Simulation summary

Formula; Space group; Functional; Formation energy [eV atom⁻¹]; experiment
beta-brass (CuZn); Pm-3m; r²SCAN; -0.10; formation enthalpy = -23.9 kJ/mol